BiPbPdBa in Cmcm, No. 63 was studied in r2SCAN+rVV10, where its mean atomic volume equals 30.2 Å3/atom.
In the lab, CsI3 (Pnma) shows a volume of 47.45 Å³/atom (diffraction). Within r2SCAN+rVV10, CsI3 in Pnma is found to have a mean atomic volume of 46.5 Å3/atom.